Relaxed structures from a DFT study of Nb on Ge's site in GeSe (Pnma)

They can include metastable forms and reference structures, such as a clean host or a free molecule. Learned potentials proposed many of the starting structures, and made any amorphous part.

A periodic cell (Ge47NbSe48, charge -2, atomic moments summing to 0.7 μB), relaxed in r2SCAN+rVV10:
96
Lattice="-10.9665 0 9.0978 10.9665 0 9.0978 0 11.3908 9.0978" pbc="T T T"
Se -1.518 0.956 2.56
Ge -1.331 2.95 4.164
Se 3.841 0.966 4.411
Ge 1.368 0.966 5.016
Ge 1.343 4.792 5.036
Ge -4.133 0.955 6.317
Se 1.631 2.871 6.722
Se 1.639 6.695 6.748
Se -1.628 0.954 6.877
Se -1.649 4.766 6.875
Ge 4.137 2.876 7.246
Ge -1.338 6.747 8.492
Ge -1.401 2.871 8.572
Se 3.894 0.962 8.955
Se 3.902 4.753 8.978
Se -7.763 0.96 9.141
Se 7.359 2.734 9.139
Se -3.905 2.865 9.132
Se -3.835 6.712 9.112
Ge 1.393 0.961 9.522
Ge 1.397 4.74 9.54
Ge 1.285 8.54 9.633
Nb -10.427 0.955 10.043
Ge 6.894 0.947 10.827
Ge -4.13 0.953 10.84
Ge 6.908 4.646 10.779
Ge -4.129 4.808 10.818
Ge -4.044 8.643 10.794
Se 1.653 2.84 11.234
Se 1.641 6.592 11.267
Se -1.635 0.943 11.363
Se -9.481 2.987 11.426
Se -1.632 4.774 11.372
Se 1.496 10.329 11.434
Se -1.593 8.548 11.463
Ge 4.161 2.85 11.813
Ge -6.953 2.872 11.79
Ge 4.144 6.646 11.837
Ge -6.837 6.674 11.834
Ge 4.021 10.453 11.792
Ge -1.379 2.864 13.063
Ge -1.366 6.618 13.154
Ge -1.326 10.348 13.27
Se 3.89 0.959 13.514
Se 3.885 4.739 13.531
Se -7.129 4.78 13.533
Se 3.844 8.539 13.536
Se -7.088 8.573 13.531
Se -3.884 2.874 13.6
Se 7.119 2.854 13.706
Se 7.095 6.638 13.663
Se -3.87 6.653 13.671
Se -3.845 10.445 13.707
Ge 1.385 0.959 14.052
Ge 1.377 4.769 14.065
Ge 1.346 8.527 14.123
Ge -4.19 0.944 15.27
Ge -4.03 4.732 15.395
Ge 6.82 4.764 15.385
Ge -4.145 8.529 15.388
Ge 6.94 8.552 15.389
Se -1.662 0.946 15.674
Se 1.605 2.877 15.728
Se 1.643 6.625 15.836
Se 1.633 10.446 15.813
Se -1.572 4.719 15.892
Se 9.395 8.574 15.895
Se -1.645 8.534 15.963
Ge 4.136 10.443 16.344
Ge 4.128 6.604 16.399
Ge -6.84 6.718 16.415
Ge 3.995 2.717 16.559
Ge -6.972 10.599 16.558
Ge -1.337 6.552 17.583
Ge 9.914 10.953 17.65
Ge -1.063 2.338 17.657
Ge -1.4 10.426 17.669
Se 3.803 4.728 18.133
Se -7.167 8.597 18.143
Se 3.901 8.557 18.07
Se -3.838 6.58 18.195
Se -3.908 10.441 18.218
Se 7.363 10.551 18.243
Ge 1.399 8.581 18.626
Ge 1.293 4.774 18.719
Ge -4.135 8.488 19.894
Se 1.653 10.47 20.327
Se 1.637 6.727 20.352
Se -1.606 4.746 20.543
Se -1.641 8.518 20.457
Ge 4.161 10.461 20.911
Ge -1.368 6.67 22.231
Ge -1.381 10.414 22.159
Se -3.885 10.411 22.692
Ge 1.37 8.543 23.168
Se 1.603 10.431 24.83

A periodic cell (Ge47NbSe48, atomic moments summing to 2 μB), relaxed in r2SCAN+rVV10:
96
Lattice="-10.9665 0 9.0978 10.9665 0 9.0978 0 11.3908 9.0978" pbc="T T T"
Se -1.61 0.936 2.399
Ge -1.361 2.922 4.063
Se 3.788 0.944 4.407
Ge 1.31 0.944 5.015
Ge 1.303 4.761 5.029
Ge -4.178 0.933 6.256
Se 1.572 2.843 6.718
Se 1.581 6.659 6.731
Se -1.68 0.934 6.829
Se -1.672 4.761 6.856
Ge 4.063 2.855 7.261
Ge -1.432 2.837 8.536
Ge -1.389 6.657 8.57
Se 3.848 0.943 8.969
Se 3.833 4.74 8.982
Se -7.741 0.941 9.07
Se -3.947 2.827 9.084
Se 7.209 2.791 9.116
Se -3.9 6.658 9.083
Ge 1.35 0.942 9.551
Ge 1.335 4.725 9.558
Ge 1.276 8.516 9.62
Nb -10.442 0.946 9.871
Ge -4.193 0.931 10.796
Ge 6.846 0.939 10.804
Ge -4.204 4.742 10.778
Ge 6.817 4.712 10.791
Ge -4.147 8.546 10.797
Se -1.688 0.932 11.33
Se 1.597 2.832 11.26
Se -1.691 4.732 11.328
Se 1.591 6.594 11.276
Se -9.516 2.921 11.361
Se -1.666 8.506 11.399
Se 1.45 10.361 11.362
Ge -6.995 2.835 11.779
Ge 4.094 2.841 11.845
Ge 3.972 10.446 11.778
Ge -6.888 6.646 11.852
Ge 4.09 6.636 11.853
Ge -1.412 2.83 13.024
Ge -1.373 6.589 13.067
Ge -1.36 10.34 13.163
Se 3.833 0.941 13.541
Se -7.173 4.737 13.528
Se 3.799 8.541 13.529
Se -3.924 2.853 13.573
Se 3.831 4.73 13.552
Se -7.143 8.547 13.551
Se 7.095 2.847 13.659
Se -3.872 6.594 13.683
Se 7.096 6.666 13.689
Se -3.871 10.413 13.655
Ge 1.329 0.94 14.055
Ge 1.323 4.753 14.075
Ge 1.306 8.518 14.121
Ge -4.293 0.934 15.22
Ge -4.142 4.68 15.362
Ge 6.798 4.749 15.367
Ge -4.173 8.509 15.363
Ge 6.829 8.575 15.369
Se -1.768 0.932 15.746
Se 1.544 2.849 15.746
Se 1.582 6.621 15.825
Se 1.576 10.435 15.814
Se -1.675 8.497 15.946
Se -1.61 4.654 15.971
Se 9.359 8.605 15.981
Ge 4.065 6.598 16.397
Ge -6.903 6.682 16.403
Ge 4.068 10.424 16.361
Ge 3.969 2.725 16.518
Ge -6.994 10.55 16.52
Ge -1.314 2.661 17.521
Ge 9.657 10.6 17.529
Ge -1.433 10.42 17.631
Ge -1.39 6.601 17.659
Se 3.769 4.719 18.127
Se 3.829 8.536 18.078
Se -7.199 8.559 18.131
Se -3.899 6.601 18.176
Se -3.946 10.432 18.179
Se 7.214 10.471 18.221
Ge 1.277 4.758 18.709
Ge 1.331 8.553 18.651
Ge -4.204 8.514 19.872
Se 1.583 6.681 20.368
Se -1.692 8.521 20.424
Se 1.598 10.442 20.355
Se -1.668 4.753 20.491
Ge 4.094 10.435 20.942
Ge -1.413 10.421 22.119
Ge -1.373 6.663 22.161
Se -3.924 10.404 22.676
Ge 1.314 8.524 23.176
Se 1.546 10.424 24.849

A periodic cell (Ge23NbSe24, charge +3), relaxed in r2SCAN+rVV10 with forces of up to 0.10 eV/Å left:
48
Lattice="0 -3.7969 -9.0978 0 -11.3908 0 -10.9665 0 -4.5489" pbc="T T T"
Se -9.39 -12.414 -11.928
Se -9.319 -4.557 -11.882
Se -9.261 -8.494 -11.574
Ge -7.031 -12.351 -10.808
Ge -6.855 -8.526 -10.784
Ge -6.926 -4.587 -10.701
Ge -1.409 -12.342 -9.509
Ge -1.33 -8.602 -9.524
Ge -1.452 -4.771 -9.453
Se -7.408 -10.429 -9.151
Se -7.67 -2.752 -9.153
Se -3.899 -12.365 -9.095
Se -3.822 -8.594 -9.063
Se -7.221 -6.591 -9.114
Se -3.942 -4.8 -9.044
Ge -9.696 -6.567 -8.558
Ge -9.817 -10.398 -8.387
Ge -10.389 -3.028 -8.375
Ge -4.111 -10.482 -7.37
Ge -4.128 -6.735 -7.369
Ge -4.23 -2.86 -7.402
Se -1.615 -10.457 -6.83
Se -1.624 -6.66 -6.767
Se -9.361 -4.774 -6.83
Se -1.736 -2.838 -6.836
Se -9.276 -8.561 -6.637
Ge -6.858 -12.41 -6.451
Se -9.414 -12.173 -6.516
Ge -6.653 -8.296 -6.379
Ge -6.757 -4.62 -6.435
Ge -1.283 -12.332 -5.171
Ge -1.33 -4.704 -5.2
Ge -1.251 -8.593 -5.104
Se -6.732 -10.4 -4.737
Se -6.968 -6.501 -4.674
Se -7.013 -2.807 -4.669
Nb -9.114 -10.385 -4.647
Se -3.69 -12.366 -4.473
Se -3.685 -4.795 -4.494
Se -3.678 -8.596 -4.439
Ge -9.494 -6.486 -4.276
Ge -9.495 -2.875 -4.222
Ge -4.08 -2.903 -2.864
Ge -4.017 -10.494 -2.756
Ge -4.037 -6.702 -2.774
Se -1.604 -10.489 -2.088
Se -1.588 -6.669 -2.147
Se -1.628 -2.879 -2.103

A periodic cell (Ge47NbSe48, charge +3), relaxed in r2SCAN+rVV10:
96
Lattice="-10.9665 0 9.0978 10.9665 0 9.0978 0 11.3908 9.0978" pbc="T T T"
Se -1.677 0.95 2.278
Ge -1.381 2.837 3.97
Se 3.76 0.958 4.341
Ge 1.287 4.637 5.034
Ge 1.255 0.963 5.065
Ge -4.069 0.954 6.292
Se -1.585 0.959 6.836
Se 1.602 2.815 6.769
Se -1.649 4.757 6.836
Se 1.595 6.531 6.752
Ge 4.11 2.808 7.387
Ge -1.318 2.865 8.538
Ge -1.38 6.665 8.539
Nb -9.151 0.969 8.961
Se -6.762 0.962 8.958
Se 3.818 0.965 9.116
Se 7.035 2.847 9.139
Se -3.813 2.858 9.139
Se 3.805 4.694 9.079
Se -3.868 6.658 9.11
Ge 1.351 8.426 9.502
Ge 1.313 0.961 9.707
Ge 1.3 4.705 9.696
Se -9.383 2.71 10.841
Ge -4.136 4.758 10.811
Ge 6.831 4.756 10.836
Ge -4.142 8.539 10.832
Se 1.578 10.614 10.839
Ge -4.033 0.962 10.872
Ge 6.784 0.955 10.861
Se 1.603 6.66 11.344
Se -1.576 0.963 11.431
Se 1.599 2.844 11.425
Se -1.652 4.763 11.42
Se -1.63 8.553 11.388
Ge -6.915 2.83 11.773
Ge 4.044 10.483 11.764
Ge 4.094 2.879 12.01
Ge -6.837 6.645 11.959
Ge 4.113 6.67 11.952
Ge -1.421 2.868 13.142
Ge -1.39 6.663 13.093
Ge -1.382 10.46 13.075
Se -7.177 4.656 13.518
Se 3.774 8.658 13.511
Se -3.929 2.868 13.637
Se 3.839 0.964 13.733
Se 7.097 2.855 13.678
Se 3.739 4.781 13.717
Se 7.072 6.634 13.697
Se -3.883 6.672 13.714
Se -7.215 8.536 13.715
Se -3.871 10.445 13.683
Ge 1.274 8.67 14.149
Ge 1.221 4.952 14.198
Ge 1.39 0.967 14.325
Ge -4.228 0.96 15.319
Ge -4.137 4.745 15.384
Ge 6.843 4.724 15.382
Ge -4.115 8.578 15.399
Ge 6.814 8.563 15.366
Se -1.723 0.958 15.931
Se 1.597 6.779 15.863
Se 9.326 8.576 15.945
Se 1.601 10.505 15.868
Se -1.628 4.728 15.966
Se -1.638 8.541 15.95
Se 1.64 2.81 16.149
Se -9.342 10.518 16.149
Ge 4.232 3.111 16.408
Ge -6.831 6.494 16.416
Ge 4.138 6.831 16.416
Ge -6.766 10.22 16.404
Ge 4.112 10.51 16.49
Ge -1.321 10.447 17.641
Ge -1.469 2.823 17.666
Ge -1.38 6.641 17.662
Ge 9.488 10.472 17.654
Se 3.898 4.916 18.117
Se -7.081 8.406 18.115
Se -3.868 6.648 18.22
Se 3.812 8.623 18.183
Se -3.815 10.456 18.246
Se 7.029 10.453 18.237
Ge 1.361 4.896 18.606
Ge 1.304 8.612 18.794
Ge -4.132 8.551 19.915
Se 1.617 6.665 20.449
Se -1.625 4.752 20.488
Se -1.649 8.539 20.522
Se 1.603 10.472 20.525
Ge 4.1 10.443 21.108
Ge -1.394 6.641 22.198
Ge -1.425 10.446 22.24
Se -3.933 10.448 22.725
Ge 1.236 8.35 23.272

A periodic cell (Ge23NbSe24, charge +3), relaxed in r2SCAN+rVV10 with forces of up to 0.14 eV/Å left:
48
Lattice="0 -3.7969 -9.0978 0 -11.3908 0 -10.9665 0 -4.5489" pbc="T T T"
Nb -8.16 -14.206 -11.507
Se -9.321 -8.485 -11.454
Se -9.475 -12.223 -11.392
Se -9.579 -4.74 -11.428
Ge -6.779 -8.471 -10.894
Ge -5.998 -12.042 -10.52
Ge -5.943 -4.932 -10.519
Ge -1.284 -8.557 -9.628
Se -7.053 -2.788 -9.171
Se -7.005 -10.266 -9.093
Se -7.027 -6.678 -9.109
Se -3.853 -12.343 -9.009
Se -3.748 -8.578 -9.034
Se -3.878 -4.785 -8.979
Ge -9.532 -10.399 -8.681
Ge -9.586 -6.604 -8.688
Ge -9.676 -2.778 -8.567
Ge -4.171 -10.402 -7.31
Ge -4.195 -6.781 -7.312
Ge -4.275 -2.843 -7.302
Se -9.37 -4.705 -6.976
Se -9.34 -12.261 -6.939
Se -9.352 -8.489 -6.931
Se -1.69 -10.455 -6.772
Se -1.713 -6.628 -6.769
Se -1.788 -2.844 -6.832
Ge -6.891 -12.354 -6.289
Ge -6.878 -8.353 -6.288
Ge -6.912 -4.64 -6.258
Ge -1.343 -12.375 -5.136
Ge -1.31 -8.537 -5.108
Ge -1.345 -4.692 -5.149
Se -7.075 -10.377 -4.617
Se -7.24 -6.553 -4.569
Se -7.279 -2.753 -4.575
Se -3.825 -12.39 -4.525
Se -3.801 -8.561 -4.53
Se -3.845 -4.765 -4.476
Ge -9.749 -2.87 -4.063
Ge -9.707 -6.563 -4.042
Ge -4.094 -10.466 -2.874
Ge -4.075 -6.693 -2.857
Ge -4.136 -2.87 -2.851
Se -1.648 -10.469 -2.276
Se -1.648 -6.653 -2.235
Se -1.714 -2.859 -2.192
Ge -1.297 -8.566 -0.608
Ge -1.349 -0.94 -0.583

A periodic cell (Ge47NbSe48, charge +3), relaxed in r2SCAN+rVV10:
96
Lattice="-10.9665 0 9.0978 10.9665 0 9.0978 0 11.3908 9.0978" pbc="T T T"
Se -1.659 0.949 2.216
Ge -1.36 2.816 3.919
Se 3.873 0.947 4.483
Ge 1.399 4.738 5.031
Ge 1.205 0.945 5.178
Ge -4.092 0.948 6.242
Ge 6.759 0.945 6.389
Se -1.575 0.949 6.821
Se 1.627 2.877 6.771
Se -1.605 4.737 6.812
Se 1.64 6.639 6.778
Ge 4.128 2.841 7.363
Ge -1.261 2.853 8.506
Ge -1.328 6.625 8.517
Se -6.871 0.956 9.065
Se 3.849 0.954 9.057
Se -3.788 2.841 9.094
Se 7.06 2.866 9.097
Se 3.861 4.73 9.057
Se -3.864 6.612 9.151
Ge 1.347 0.958 9.622
Ge 1.361 4.724 9.621
Ge 1.39 8.47 9.57
Ge -4.012 0.942 10.779
Ge 6.798 0.949 10.802
Ge -4.028 4.707 10.768
Ge 6.811 4.743 10.835
Ge -4.143 8.546 10.841
Nb -8.056 0.962 11.234
Se 1.607 2.841 11.337
Se -9.466 2.873 11.287
Se 1.636 6.631 11.321
Se 1.514 10.429 11.287
Se -1.551 0.951 11.374
Se -1.604 4.752 11.408
Se -1.632 8.546 11.362
Ge 4.11 2.825 11.929
Ge 4.137 6.551 11.92
Ge -6.828 6.76 11.906
Ge -5.953 3.175 12.201
Ge -1.36 10.472 13.017
Ge -1.273 2.849 13.053
Ge -1.34 6.687 13.107
Se 3.853 0.956 13.646
Se 7.118 2.833 13.642
Se 3.832 4.698 13.642
Se -3.841 6.681 13.649
Se -7.13 8.602 13.637
Se -3.85 10.457 13.637
Se -3.876 2.869 13.748
Se -6.998 4.894 13.666
Se 7.127 6.614 13.652
Se 3.959 8.408 13.69
Ge 1.393 8.554 14.144
Ge 1.38 0.952 14.249
Ge 1.33 4.709 14.254
Ge 6.856 4.708 15.346
Ge -4.121 8.583 15.342
Ge -4.147 4.872 15.42
Ge 6.82 8.419 15.426
Se -1.715 0.951 15.929
Se -1.656 4.754 15.937
Se 1.636 6.655 15.889
Se -1.614 8.55 15.912
Se 9.315 8.531 15.94
Se 1.625 10.417 15.882
Se 1.608 2.821 15.979
Ge 4.105 2.943 16.444
Ge -6.81 6.631 16.473
Ge 4.154 6.665 16.476
Ge -6.86 10.352 16.451
Ge 4.13 10.454 16.464
Ge -1.349 6.66 17.619
Ge -1.27 10.432 17.605
Ge -1.406 2.847 17.659
Ge 9.564 10.443 17.657
Se 3.873 4.749 18.198
Se -3.873 6.676 18.245
Se -7.098 8.541 18.192
Se 3.86 8.569 18.157
Se -3.794 10.443 18.196
Se 7.065 10.423 18.197
Ge 1.389 4.834 18.661
Ge 1.356 8.576 18.72
Ge -4.039 8.575 19.88
Se 1.638 6.666 20.416
Se 1.612 10.462 20.432
Se -1.643 4.742 20.463
Se -1.603 8.527 20.498
Ge 4.117 10.481 21.027
Ge -5.976 10.157 21.341
Ge -1.25 10.432 22.133
Ge -1.341 6.596 22.205
Se -3.871 10.416 22.852
Ge 1.334 8.589 23.344
Se 1.609 10.47 25.074

A periodic cell (Ge47NbSe48, charge +3), relaxed in r2SCAN+rVV10:
96
Lattice="-10.9665 0 9.0978 10.9665 0 9.0978 0 11.3908 9.0978" pbc="T T T"
Se -1.447 0.953 2.203
Ge -1.265 2.914 3.948
Se 3.741 0.952 4.329
Ge 1.244 0.946 5.083
Ge 1.29 4.7 5.075
Ge -4.095 0.942 6.198
Se -1.616 0.937 6.811
Se 1.592 2.817 6.774
Se -1.605 4.751 6.839
Se 1.598 6.574 6.813
Ge 4.096 2.811 7.339
Ge -1.382 2.827 8.532
Ge -1.347 6.623 8.588
Se 3.873 0.951 9.069
Se -3.912 2.821 9.101
Se 7.18 2.825 9.149
Se 3.866 4.687 9.054
Se -3.855 6.634 9.094
Se -7.394 0.96 9.184
Nb -10.044 0.964 9.397
Ge 1.353 8.335 9.52
Ge 1.371 0.95 9.67
Ge 1.357 4.659 9.654
Ge -4.146 0.934 10.816
Ge -4.166 4.727 10.797
Ge 6.854 4.761 10.836
Ge -4.116 8.506 10.83
Ge 6.958 0.948 10.854
Se -9.512 2.836 11.03
Se 1.442 10.463 11.025
Se 1.597 6.577 11.339
Se -1.658 0.939 11.37
Se 1.606 2.817 11.395
Se -1.656 4.713 11.357
Se -1.606 8.491 11.357
Ge 3.997 10.469 11.745
Ge -6.949 2.84 11.763
Ge 4.09 2.841 12.032
Ge 4.089 6.604 11.965
Ge -6.876 6.701 11.997
Ge -1.258 10.376 13.039
Ge -1.419 2.828 13.071
Ge -1.331 6.588 13.056
Se -7.187 4.696 13.54
Se 3.791 8.602 13.515
Se 7.183 2.84 13.604
Se -3.938 2.864 13.616
Se -3.778 10.44 13.594
Se 3.776 4.723 13.744
Se -3.828 6.6 13.696
Se 7.149 6.664 13.701
Se 3.832 0.951 13.755
Se -7.216 8.586 13.767
Ge 1.312 8.583 14.167
Ge 1.343 0.954 14.32
Ge 1.265 4.766 14.336
Ge -4.327 0.937 15.247
Ge 6.882 4.723 15.349
Ge -4.094 8.547 15.334
Ge -4.12 4.706 15.393
Ge 6.834 8.56 15.379
Se -1.765 0.949 15.808
Se 1.626 6.717 15.907
Se -1.611 8.521 15.932
Se 1.598 10.467 15.867
Se -1.557 4.67 16.004
Se 9.398 8.604 16.018
Se 1.555 2.755 16.148
Ge -6.828 6.573 16.439
Ge 4.103 10.481 16.438
Ge 4.161 6.724 16.459
Ge 4.13 2.85 16.602
Ge -6.847 10.466 16.597
Ge -1.393 2.708 17.545
Ge -1.382 10.437 17.627
Ge 9.571 10.576 17.55
Ge -1.356 6.656 17.682
Se 3.857 4.841 18.197
Se -3.867 6.625 18.192
Se -7.103 8.455 18.177
Se 3.879 8.61 18.164
Se -3.913 10.441 18.195
Se 7.179 10.454 18.253
Ge 1.338 4.974 18.619
Ge 1.366 8.635 18.753
Ge -4.177 8.533 19.889
Se 1.602 6.72 20.442
Se -1.664 8.56 20.449
Se -1.6 4.793 20.455
Se 1.609 10.473 20.494
Ge 4.091 10.454 21.139
Ge -1.319 6.698 22.147
Ge -1.419 10.442 22.169
Se -3.938 10.408 22.708
Ge 1.229 8.522 23.44
Se 1.547 10.558 25.264

A periodic cell (Ge47NbSe48, charge +1, atomic moments summing to 1.4 μB), relaxed in r2SCAN+rVV10:
96
Lattice="-10.9665 0 9.0978 10.9665 0 9.0978 0 11.3908 9.0978" pbc="T T T"
Se -1.402 0.959 2.236
Ge -1.253 2.911 3.988
Se 3.856 0.966 4.405
Ge 1.375 0.96 5.041
Ge 1.366 4.751 5.065
Ge -4.084 0.921 6.2
Se -1.597 0.923 6.818
Se 1.627 2.836 6.758
Se -1.595 4.724 6.825
Se 1.638 6.634 6.776
Ge 4.122 2.854 7.317
Ge -1.373 2.817 8.53
Ge -1.323 6.617 8.54
Se 3.917 0.96 9.034
Se 3.897 4.735 9.036
Se -3.892 2.81 9.107
Se 7.227 2.793 9.137
Se -3.839 6.632 9.075
Se -7.449 0.923 9.171
Ge 1.417 0.963 9.623
Nb -10.114 1.128 9.582
Ge 1.39 4.717 9.62
Ge 1.324 8.487 9.624
Ge -4.106 0.926 10.834
Ge 7.002 0.907 10.823
Ge -4.138 4.732 10.791
Ge 6.882 4.737 10.822
Ge -4.09 8.512 10.798
Se 1.496 10.487 11.217
Se 1.636 2.844 11.341
Se -9.405 2.957 11.295
Se -1.617 4.714 11.346
Se 1.606 6.597 11.347
Se -1.603 0.935 11.364
Se -1.58 8.481 11.362
Ge -6.874 2.879 11.812
Ge 4.03 10.485 11.771
Ge -6.815 6.686 11.916
Ge 4.123 2.864 11.969
Ge 4.099 6.607 11.97
Ge -1.356 2.828 13.064
Ge -1.293 6.577 13.055
Ge -1.212 10.358 13.054
Se 3.841 8.585 13.546
Se 7.183 2.82 13.599
Se -3.874 2.859 13.601
Se -7.101 4.75 13.57
Se -7.072 8.569 13.641
Se -3.745 10.424 13.595
Se 3.881 0.961 13.662
Se 3.789 4.7 13.719
Se -3.788 6.596 13.697
Se 7.117 6.628 13.668
Ge 1.378 0.913 14.214
Ge 1.359 8.557 14.158
Ge 1.273 4.714 14.338
Ge -4.261 0.93 15.238
Ge 6.877 4.7 15.34
Ge -4.067 8.543 15.339
Ge -4.084 4.691 15.376
Ge 6.859 8.536 15.359
Se -1.723 0.915 15.785
Se 1.625 6.682 15.908
Se -1.582 8.519 15.947
Se 9.403 8.537 15.916
Se 1.637 10.466 15.851
Se -1.525 4.661 16.007
Se 1.574 2.692 16.088
Ge -6.824 6.644 16.442
Ge 4.15 6.654 16.435
Ge 4.141 10.459 16.418
Ge 4.122 2.772 16.605
Ge -6.866 10.479 16.565
Ge -1.347 2.675 17.527
Ge 9.666 10.484 17.514
Ge -1.361 10.431 17.644
Ge -1.324 6.641 17.694
Se 3.902 8.572 18.132
Se 3.878 4.785 18.175
Se -3.842 6.614 18.184
Se -7.126 8.509 18.183
Se -3.883 10.431 18.206
Se 7.219 10.435 18.21
Ge 1.369 4.859 18.736
Ge 1.402 8.604 18.735
Ge -4.143 8.522 19.893
Se 1.647 6.726 20.447
Se 1.655 10.478 20.447
Se -1.582 4.771 20.462
Se -1.627 8.535 20.457
Ge 4.154 10.464 21.039
Ge -1.339 6.665 22.175
Ge -1.366 10.426 22.162
Se -3.885 10.397 22.695
Ge 1.378 8.522 23.263
Se 1.616 10.416 24.997

A periodic cell (Ge23NbSe24, charge -1, atomic moments summing to 1.5 μB), relaxed in r2SCAN+rVV10:
48
Lattice="0 -3.7969 -9.0978 0 -11.3908 0 -10.9665 0 -4.5489" pbc="T T T"
Ge -9.798 -6.501 -13.123
Se -9.436 -12.263 -11.618
Se -9.529 -4.479 -11.648
Se -9.359 -8.407 -11.444
Ge -6.983 -12.264 -10.934
Ge -6.885 -8.366 -10.883
Ge -7.067 -4.564 -10.871
Se -7.169 -10.337 -9.24
Se -7.2 -6.479 -9.167
Se -7.355 -2.693 -9.172
Se -3.753 -8.617 -9.071
Se -3.605 -12.5 -8.996
Se -3.549 -4.73 -9.015
Ge -9.601 -10.336 -8.598
Ge -9.682 -6.546 -8.527
Ge -9.825 -2.709 -8.427
Ge -4.043 -10.532 -7.412
Ge -4.03 -6.662 -7.407
Ge -4.177 -2.964 -7.337
Se -9.239 -12.104 -6.794
Se -9.212 -8.566 -6.802
Se -9.345 -4.659 -6.849
Se -1.641 -10.511 -6.714
Se -1.63 -6.692 -6.689
Se -1.758 -2.94 -6.55
Ge -6.838 -4.592 -6.254
Ge -6.658 -12.253 -6.218
Ge -6.623 -8.412 -6.199
Ge -1.438 -12.39 -4.971
Ge -1.403 -8.595 -5.01
Ge -1.416 -4.789 -4.842
Se -7.122 -10.351 -4.624
Nb -9.767 -10.115 -4.557
Se -7.148 -6.51 -4.578
Se -7.238 -2.721 -4.572
Se -3.937 -12.458 -4.524
Se -3.908 -8.629 -4.501
Se -3.904 -4.939 -4.466
Ge -9.664 -6.508 -4.056
Ge -4.281 -10.576 -2.832
Ge -4.125 -3.003 -2.807
Ge -4.101 -6.804 -2.719
Se -1.753 -10.556 -2.439
Se -1.663 -2.973 -2.349
Se -1.6 -6.825 -2.139
Ge -1.208 -9.01 -0.591
Ge -1.29 -4.768 -0.637
Ge -0.964 -0.584 -0.432

A periodic cell (Ge47NbSe48, charge -3), relaxed in r2SCAN+rVV10:
96
Lattice="-10.9665 0 9.0978 10.9665 0 9.0978 0 11.3908 9.0978" pbc="T T T"
Se -1.435 0.961 2.566
Ge -1.315 2.949 4.184
Se 3.856 0.963 4.439
Ge 1.374 0.967 5.027
Ge 1.316 4.782 5.051
Ge -4.127 0.947 6.341
Se 1.63 2.874 6.741
Se 1.635 6.701 6.752
Se -1.625 0.956 6.922
Se -1.655 4.754 6.912
Ge 4.143 2.885 7.254
Ge -1.354 6.749 8.51
Ge -1.415 2.877 8.621
Se 3.91 0.959 8.957
Se 3.895 4.764 8.992
Se -7.784 0.955 9.141
Se 7.403 2.734 9.141
Se -3.848 6.715 9.137
Se -3.921 2.859 9.173
Ge 1.408 0.955 9.522
Ge 1.39 4.741 9.556
Ge 1.236 8.582 9.661
Nb -10.359 0.951 10.057
Ge 6.975 0.942 10.84
Ge 6.912 4.624 10.791
Ge -4.034 8.655 10.804
Ge -4.143 0.95 10.896
Ge -4.121 4.803 10.864
Se 1.656 2.836 11.242
Se 1.645 6.593 11.274
Se -1.64 0.947 11.401
Se -1.62 4.773 11.404
Se -9.483 2.985 11.468
Se -1.586 8.559 11.477
Se 1.483 10.331 11.486
Ge -6.94 2.887 11.82
Ge 4.174 2.855 11.816
Ge -6.84 6.648 11.828
Ge 4.147 6.648 11.839
Ge 4.023 10.437 11.822
Ge -1.373 2.866 13.111
Ge -1.361 6.632 13.18
Ge -1.322 10.344 13.306
Se 3.913 0.947 13.509
Se 3.893 4.739 13.534
Se -7.068 8.554 13.517
Se -3.881 2.874 13.618
Se -7.131 4.785 13.557
Se 3.842 8.526 13.554
Se 7.127 2.843 13.728
Se 7.08 6.605 13.672
Se -3.874 6.669 13.67
Se -3.84 10.45 13.727
Ge 1.404 0.953 14.01
Ge 1.38 4.763 14.052
Ge 1.315 8.54 14.136
Ge -4.144 0.94 15.317
Ge -4.024 4.744 15.406
Ge 6.814 4.743 15.416
Ge -4.14 8.535 15.407
Ge 6.942 8.526 15.402
Se -1.637 0.949 15.682
Se 1.604 2.863 15.701
Se 1.624 6.612 15.842
Se 1.622 10.447 15.836
Se -1.573 4.737 15.896
Se 9.392 8.541 15.882
Se -1.643 8.541 16.013
Ge 4.137 10.43 16.34
Ge 4.11 6.582 16.4
Ge -6.846 6.737 16.434
Ge 3.99 2.711 16.559
Ge -6.976 10.597 16.568
Ge -1.362 6.545 17.616
Ge -0.996 2.326 17.716
Ge -1.419 10.422 17.724
Ge 10.003 10.97 17.703
Se 3.789 4.708 18.138
Se 3.911 8.541 18.073
Se -3.861 6.573 18.213
Se -7.193 8.609 18.161
Se -3.922 10.438 18.262
Se 7.418 10.546 18.252
Ge 1.407 8.557 18.627
Ge 1.27 4.735 18.729
Ge -4.135 8.478 19.936
Se 1.666 10.458 20.323
Se 1.628 6.71 20.361
Se -1.635 8.512 20.482
Se -1.6 4.737 20.553
Ge 4.184 10.449 20.901
Ge -1.384 10.412 22.196
Ge -1.376 6.655 22.254
Se -3.894 10.398 22.711
Ge 1.387 8.538 23.146
Se 1.614 10.431 24.791
